Simulation summary

Compound	Space group	System	Method	Remark	Result	observed
Al1 La2 O6 Ru1	P4/mmm, #123	at 9 GPa	GGA-PBE	-	calculated band gap 0.00 eV	-
wurtzite CuCl	P63mc	-2% uniaxial strain along [1-100]	PBE+D3(BJ)	without LO-TO splitting	highest zone-center phonon 271 cm-1	unstrained CuCl (F-43m): highest zone-centre phonon = 166 cm⁻¹ (4.2 K, inelastic neutron scattering)